| Crystal | Symmetry | Functional | Atomic volume [Å³ per atom] | measured |
|---|---|---|---|---|
| Mn2Co2As2N | I4/mmm | r2SCAN | 13.5 | - |
| LuTaO4 | P21 | r2SCAN | 11.6 | LuTaO4 (P2/c): volume = 11.92 Å³/atom (diffraction) |
| SnTaO2F3 | P-1 | r²SCAN+rVV10 | 16.3 | - |
| BaHfTe2Se | Pnma, orthorhombic | r²SCAN+rVV10 | 31.7 | - |
| Cs2Na4Te3 | I4/mmm | r2SCAN | 37.8 | - |
| CsMnSb2 | I4/mmm, tetragonal | r²SCAN+rVV10 | 34.2 | - |
| Pt3Au2Ga6Al4 | R-3m, rhombohedral | r2SCAN | 17.9 | - |
| MgMn3As2 | P-4m2, tetragonal | r2SCAN | 16.9 | - |
| Ra2ThSbO6 | R-3, rhombohedral | r2SCAN | 17.4 | - |
| RhSi5C4 | P-4m2 | PBE | 11.2 | - |
| Sb2O3 | C2/m | PBE | 21.0 | Sb2O3 (Fd-3m): volume = 17.34 Å³/atom (diffraction) |
| ScNbB3 | Cmcm, orthorhombic | r2SCAN | 10.5 | - |